DFT results

Formula, Symmetry, System, Method, Remark, Result, measured
tetragonal Mg3Pd12Al, P4/mmm, "V_Mg^0 (site 1 of 2), 32-atom supercell", r²SCAN, -, mean density of states in a window of roughly ±0.4 eV centred on EF 0.818 states/eV per atom, -
tetragonal PdTl2, I4/mcm, "Li_Pd, 1 out of 8", PBEsol, -, substitutional energy -0.09 eV, -
tetragonal Zr2PdCu3In2, P-4m2, -, vdW-DF2, -, mean density of states in a window of roughly ±0.4 eV centred on EF 0.301 states/eV per atom, -
TaV8Mo, C2/m, -, HSE06, -, calculated band gap 0.00 eV, -
cubic Sc4Ir7Ge6, Im-3m, "Si_Ge, 1 out of 12", PBEsol, -, mean density of states in a window of roughly ±0.4 eV centred on EF 0.406 states/eV per atom, -
triclinic Nb4NiPdS8, P-1, -, HSE06, doubtful: it includes the strain energy of another functional's geometry, formation enthalpy -0.98 eV per atom, -
Cd5S2Se3, I-4m2, "(100) surface, 6.3 Å film", HSE06, -, surface energy σ 0.37 J/m^2, -
tetragonal Co2Pd2Ni, I4mm, -, PBEsol+DMFT, -, largest lasting magnetic moment of any d shell in the paramagnetic regime 1.475 μ_B; maximum instantaneous local moment of a d shell 1.856 μ_B; quasiparticle mass enhancement 1/Z 3.516, -
L12 CrPt3, Pm-3m, "Ge substituting for Cr, 1 in 8", HSE06, -, maximum atom-resolved spin moment 3.456 μ_B, -
tetragonal NbCrN (101), P4/nmm, 5.5 Å slab, PBEsol+DMFT, -, largest lasting magnetic moment of any d shell in the paramagnetic regime 0.889 μ_B; maximum instantaneous local moment of a d shell 2.345 μ_B; quasiparticle mass enhancement 1/Z 1.477, -
monoclinic zinc(II) sulfide (ZnS), Cm, "Si_S (site 4 of 5), 1 out of 20", r2SCAN+D3(BJ)-ATM, doubtful, substitutional energy 4.84 eV, -
hexagonal Sc3Zr (11-20), P-6m2, 8.1 Å slab, r²SCAN, -, work function Φ 3.16 eV, -
MgRuCoSi, F-43m, "(110) surface, 8.2 Å film", HSE06, -, work function Φ 4.03 eV, -
Sc3GaAl2N6, P3m1, -, PBE0, -, calculated widest gap in the density of states around EF 4.765 eV; calculated energy separation between the highest filled and lowest empty states 4.765 eV, -
orthorhombic LiSc2NbN4, Fmm2, "V_Li^0, 32-atom supercell", PBEsol, doubtful, net spin magnetization integrated over the cell 0.424 μ_B; maximum atom-resolved spin moment 0.080 μ_B, -
monoclinic In2B2PAs3, Cm, -, PET-OMat-S (machine-learned potential), -, formation enthalpy 0.17 eV per atom, -
triclinic arsenic(III) telluride (As2Te3), P-1, -, rVV10, -, unit-cell edge length a 4.162 Å; lattice constant b 4.163 Å; c lattice constant 10.13 Å, -
monoclinic CaAg3Ga3, P21/m, -, r2SCAN+D4, -, cell volume per atom 18.7 Å³ per atom, -
BaPt2Al2, I4/mmm, -, r2SCAN+D3(BJ)+SOC, -, mean density of states in a window of roughly ±0.2 eV centred on EF 0.426 states/eV per atom, -
monoclinic NbPtGe, P21/m, -, HSE06, -, mean density of states in a window of roughly ±0.4 eV centred on EF 0.359 states/eV per atom, -
orthorhombic BeHgZnTe3 (010), Imm2, 6.4 Å slab, r²SCAN, -, CBM depth below vacuum 3.76 eV, -
zinc-blende CdS, F-43m, "Lu substituting for Cd, 1 in 16", PET-MAD-S 1.6 (machine-learned potential), -, substitutional energy -2.64 eV, -
rhombohedral Pd2Ni3 (10-11), R-3m, 6.8 Å slab, r²SCAN, -, mean density of states in a window of roughly ±0.2 eV centred on EF 1.000 states/eV per atom; spin polarization near the Fermi level -58.32 %; maximum atom-resolved spin moment 0.976 μ_B, -
monoclinic MgZnSSe, Cm, "Cu_Zn (site 1 of 3), 1 out of 9", MS0, doubtful: it includes the strain energy of another functional's geometry, substitutional energy 1.74 eV, -
CuSn3O4, I4mm, -, LDA, doubtful: it includes the strain energy of another functional's geometry, formation enthalpy -1.24 eV per atom, -
cubic IrPTe (001), P213, 9.0 Å slab, PET-OMAD-S (machine-learned potential), -, surface energy σ 1.17 J/m^2, -
2H-niobium diselenide, -, -, revTPSS, -, mean density of states in a window of roughly ±0.4 eV centred on EF 0.726 states/eV per atom, -
melanothallite (Cu2OCl2), -, -, r²SCAN, -, unit-cell edge length a 7.550 Å; lattice constant b 9.610 Å; c lattice constant 9.799 Å, "a = 7.448, b = 9.599, c = 9.689 Å (293 K, diffraction, on the paper's own axes)"
ZrNb5Ir2, P-4m2, -, LDA, doubtful: it includes the strain energy of another functional's geometry, formation enthalpy -0.41 eV per atom, -
BaLa2Co, P-3m1, -, PBEsol, -, Debye temperature ΘD from the average sound velocity 133.6 K, -
orthorhombic Cs2MgPb, Cmcm, "V_Pb^0, 32 atoms per supercell, pure elements as reference", r2SCAN+rVV10, -, formation enthalpy 2.04 eV, -
tetragonal BaTiNiP2, I-4m2, "Ni_P^0, 25 atoms per supercell, pure elements as reference", PBEsol, -, formation enthalpy 3.20 eV, -